First-principles data

According to r2SCAN meta-GGA, Ba4CoRe2O12 in R-3m (remark: the magnetic order is undecided) has a largest atom-resolved magnetic moment of 2.63 μ_B, a net magnetization of 0.13 T and an energy advantage of parallel spin alignment over the best alternative arrangement of 0.0 meV per magnetic atom. In experiments on Ba4CoRe2O12 (R-3m), the saturation moment per atom is 0.08421 μB (powder, 1.8 K, SQUID saturation magnetization).